Task: estimate the PBEsol result for α-O5SV (spins antiparallel between neighbouring (100) planes).
Answer: computed minimum direct band gap 0.913 eV

Task: estimate the PBEsol result for Pb2SnHgTe4 (P4/mmm).
Answer: near-Fermi-level density of states (DOS, window half-width ≈ 0.4 eV) 0.271 states/eV per atom and energy difference ΔE with respect to the P4mm ordered configuration 0.613 meV per atom

Task: estimate the PBEsol result for NbO5W (I4mm, No. 107).
Answer: atomic volume 18.3 Å³/atom

Task: estimate the PBEsol result for corundum-type gallia (+1% strain applied along the [0001] axis).
Answer: orientationally averaged effective hole mass (harmonic average) 1.332 mₑ, E_strain 0.786 meV per atom and σ (uniaxial, tension positive) 2.849 GPa

Task: estimate the PBEsol result for ordered Mg0.25Cd0.5Hg0.25S (Cm, No. 8).
Answer: formation energy -0.70 eV per atom

Q: What does PBE+D3(BJ) give for TaSnS4 (P-3m1)?
A: The density ρ is 5.789 g/cm³, the nearest-neighbor distance averaged over all atoms is 2.518 angstrom, the a-axis lattice constant is 3.502 angstrom, the c is 11.55 angstrom and the Ta-site bond length averaged over the 6 nearest neighbours is 2.498 angstrom.

Task: estimate the Stillinger-Weber (force field) result for Cd2HgS3 (P3m1, No. 156) (under biaxial strain of +2% in the (0001) plane, other dimensions fixed).
Answer: E_strain 9.213 meV per atom and mean in-plane normal stress in the tension-positive convention 2.860 GPa

Q: What does WC give for rutile-type silicon(IV) oxide (remark: doubtful: it includes the strain energy of another functional's geometry)?
A: The relative energy E_rel (reference: C2221 structure) is 57.28 meV per atom.

Task: estimate the EAM (force field) result for Ag3Al2Cu3 (R-3m, No. 166).
Answer: C11 120.8 GPa, C12 76.76 GPa, C13 60.13 GPa, C33 153.1 GPa and C44 6.31 GPa

Task: estimate the PET-OMAD-S (machine-learned potential) result for RuSb4 (P-1, No. 2).
Answer: bulk elastic modulus 85 GPa

Q: What does MACE-MPA-0 (machine-learned potential) give for C2O6Sn (C222, No. 21) (remark: doubtful: it relaxed to a cell whose proportions differ from the given one's by over 8%)?
A: The atomic volume is 12.2 Å³/atom.

Q: What does r2SCAN give for TiCo (Pm-3m)?
A: The magnetization M is 0.45 μ_B/atom.

Task: estimate the PBE result for open-framework Si (Si24) (Cmcm).
Answer: bulk elastic modulus 77 GPa
Experiment gives it a bulk modulus of 91 GPa (powder, synchrotron X-ray diffraction in a diamond anvil cell).

Task: estimate the r2SCAN result for BaO6PbTi2 (Pmm2, No. 25) (remark: doubtful: it relaxed to a cell whose proportions differ from the given one's by over 8%).
Answer: atomic volume 12.9 Å³/atom

Task: estimate the PBEsol result for N5Sc4Y (R-3m, No. 166).
Answer: atomic volume 11.8 Å³/atom

Q: What does PET-OMat-S (machine-learned potential) give for a 2D slab of CdF2 (cadmium difluoride) (+2% in-plane biaxial strain)?
A: The E_strain is 5.080 meV per atom and the avg. in-plane σ_2D (tension > 0) is 1.090 N/m.